Simulation summary

Mg8S4Se3Te (#156)
functional: DFT-PBE
direction-averaged hole mass mh (harmonic mean): 0.474 m₀

CuMnSb (#119), -2% axial strain in the [110] direction
functional: PET-OMat-S (machine-learned potential)
V/N: 18.9 Å³ per atom

LaScAl2O6 (#155)
functional: DFT-r2SCAN
effective mass of electrons: 2.23 m₀

WMoSTe2Se (#31)
functional: PBE+D3(BJ)
direction-averaged hole mass mh (harmonic mean): 1.116 m₀

Al4AsPTe3 (P-6m2)
functional: PBE+D3(BJ)
N(E) within ~0.2 eV of EF: 0.296 states/eV per atom

WZrSi2O8 (#6)
functional: CHGNet 0.3.0 (machine-learned potential)
incompressibility: 195 GPa

galena (PbS) (#225), +4.5% axial strain in the [110] direction
functional: DFT-PBE
density: 7.206 g/cm³
nearest-neighbor distance averaged over all atoms: 2.993 angstrom
smallest first-neighbour distance of lead: 2.993 angstrom
longest center-to-vertex distance in the Pb coordination polyhedron: 3.038 angstrom
mean ε_trans: -1.335 %
lab value: unstrained PbS (galena, Fm-3m): density = 7.6 g/cm³

NiIrCo (#156), [0001]–[11-20] shear strain: +3%
functional: PET-OMat-S (machine-learned potential)
ΔE vs. the undeformed cell: 3.421 meV atom⁻¹
shear stress: 2.944 GPa

IrCu3N (Pm-3m)
functional: DFT-PBEsol
formation enthalpy: 0.46 eV atom⁻¹

rock-salt GeSe
functional: DFT-PBEsol
formation enthalpy: -0.24 eV atom⁻¹
lab value: GeSe (Pnma): formation enthalpy = -50.3 kJ/mol, or -0.261 eV/atom (298.15 K, fluorine combustion calorimetry)

InGa2N3 (#21)
functional: GFN1-xTB (tight binding)
energy per atom referenced to the I-4m2 atomic arrangement: -6.807 meV atom⁻¹

face-centered cubic Pt
functional: DFT-PBE
incompressibility: 252 GPa
lab value: bulk modulus = 275.3 GPa

InAlN2 (#8), +0.8% equibiaxial strain in (001)
functional: DFT-PBEsol
lattice parameter a: 12.27 angstrom
cell parameter along the b axis: 3.330 angstrom
cell parameter along the c axis: 7.871 angstrom
density: 5.445 g/cm³
nearest-neighbor distance averaged over all atoms: 1.963 angstrom
smallest first-neighbour distance of aluminum: 1.852 angstrom

MgCuZn (Imma)
functional: SevenNet-l3i5 (machine-learned potential)
V/N: 15.4 Å³ per atom

K2Na3Ag3Se4 (#8), -1% equibiaxial strain in (001)
functional: DFT-PBE
V/N: 28.6 Å³ per atom

GaB3N2Sb2 (#156)
functional: DFT-PBEsol
V/N: 13.4 Å³ per atom

antiperovskite Sc3InB
functional: AM05
V/N: 20.0 Å³ per atom
lab value: volume = 18.96 Å³/atom (diffraction)

As2AlNP2 (#156)
functional: DFT-PBEsol
formation enthalpy: 0.31 eV atom⁻¹

LiBi (#123), +2.4% axial strain in the [100] direction
functional: DFT (LDA)
remark: doubtful: the k-mesh, or the interpolation on it, may be too coarse
lowest zone-center optical phonon frequency (negative if imaginary): 183.6 cm⁻¹

Mn2Cu2GeSb (#25), (100) plane strained biaxially by +2%, remaining dimensions unchanged
functional: DFT-PBEsol
net spin moment: 0.95 μB per atom

WMoIrAg (Pmm2), +1.6% uniaxial strain along [100], other dimensions held
functional: DFT (LDA)
N(E) within ~0.2 eV of EF: 0.688 states/eV per atom
⟨vF⟩: 3.912 10⁵ m/s
applied uniaxial stress (σ > 0 for tension): 7.838 GPa

MgCdZn2O4 (#156), -2% axial strain in the [1-100] direction
functional: CHGNet 0.3.0 (machine-learned potential)
ΔE vs. the undeformed cell: 1.328 meV atom⁻¹
applied uniaxial stress (σ > 0 for tension): -1.440 GPa

In2HfWO7 (#8)
functional: LAK
N(E) within ~0.4 eV of EF: 0.354 states/eV per atom

hexagonal TaSi2
functional: r2SCAN+SOC
N(E) within ~0.2 eV of EF: 0.329 states/eV per atom

LaY2ScO6 (#146), +1% axial strain in the [11-20] direction
functional: MACE-MPA-0 (machine-learned potential)
ΔE vs. the undeformed cell: 0.788 meV atom⁻¹
applied uniaxial stress (σ > 0 for tension): 1.738 GPa

Ag3Cu3In2 (#25)
functional: PBE+SOC
remark: doubtful: it includes the strain energy of another functional's geometry
formation enthalpy: 0.11 eV atom⁻¹

SiO2 (I41/amd)
functional: DFT-r2SCAN
static k value: 8.9
lab value: SiO2 (amorphous): static permittivity = 3.9 (298 K)

GeSi3 (#31), +3% equibiaxial strain in (010)
functional: HSE06@PBE
remark: doubtful: the step to a band edge, which was taken from another method's bands, may not hold here
calculated bandgap energy: 0.90 eV

ScYN2 (#123)
functional: DFT-PBEsol
incompressibility: 186 GPa

hexagonal CdTe
functional: CHGNet 0.3.0 (machine-learned potential)
V/N: 36.6 Å³ per atom
lab value: CdTe (F-43m): volume = 34.01 Å³/atom (diffraction)

GeSi5N8 (Pm)
functional: AM05
remark: doubtful
effective mass of electrons: 0.53 m₀

Ge9Sn (#160)
functional: DFT-PBEsol
remark: doubtful
N(E) within ~0.2 eV of EF: 0.047 states/eV per atom